## Pt5ScP in P4/mmm, tetragonal
r²SCAN results
lattice constant a: 3.965 Å
lattice constant c: 6.919 Å
density: 16.05 g/cm³
mean distance to the nearest neighbour: 2.551 Å

## TiHfOS in P-3m1, trigonal
LDA results
remark: doubtful: it includes the strain energy of another functional's geometry
energy of formation: -2.10 eV/atom

## Cu4PtTa in F-43m, cubic
r2SCAN+SOC results
density of states within about 0.2 eV of the Fermi level: 0.511 states/eV per atom

## Cu3WMg2 in P4/mmm, tetragonal, keeping the Mg2WRh3 lattice
r2SCAN+D3(BJ) results
density of states within about 0.2 eV of the Fermi level: 0.402 states/eV per atom

## Fe7Al2 in P-3m1, +1.2% biaxial strain in the (0001) plane
MACE-MPA-0 (machine-learned potential) results
energy relative to the unstrained cell: 3.975 meV/atom
mean in-plane stress, positive in tension: 4.332 GPa

## TaTiMo2 in Cmmm
r2SCAN+D3(BJ)-ATM results
volume: 16.1 Å³/atom

## ZnCu3 in P4/mmm, tetragonal
GGA-PBEsol results
resistivity from phonons at 300 K (in the basal plane): 2.910 μΩ cm
resistivity from phonons at 300 K (along c): 2.908 μΩ cm
electron-phonon coupling constant λ: 0.188
electrons' mean free path at 300 K: 25.67 nm

## RuCrTa2 in P4/mmm, tetragonal
SevenNet-0 (machine-learned potential) results
lowest optical phonon at the zone centre (negative if imaginary): 96.12 cm⁻¹

## Sc5YC4 in C2/m, monoclinic
GGA-PBEsol results
bulk modulus: 68 GPa

## Hf2O in P-3m1, trigonal
MACE-MPA-0 (machine-learned potential) results
volume: 15.5 Å³/atom

## ScPO4 in Cmmm
r²SCAN results
volume: 9.5 Å³/atom
experiment: ScPO4 (I41/amd): volume 10.50 Å³/atom (diffraction)

## Al3In2Sc2N7 in R3m, rhombohedral
r²SCAN results
remark: doubtful
lattice thermal conductivity along the c axis at 300 K: 6.551 W/(m K)

## CaCdTe2 in P4/mmm, tetragonal
PBEsol+D3(BJ) results
energy of formation: -0.90 eV/atom

## MgBeSe2 in I-42d, tetragonal
GGA-PBEsol results
long-wavelength refractive index (mean over directions): 2.355
birefringence (extraordinary less ordinary index): -0.012

## Ta3N in P-6m2, hexagonal
optB88-vdW results
volume: 14.9 Å³/atom

## Ag2TeBr6 in R-3
PET-MAD-S 1.6+D3(BJ) (machine-learned potential) results
volume: 29.2 Å³/atom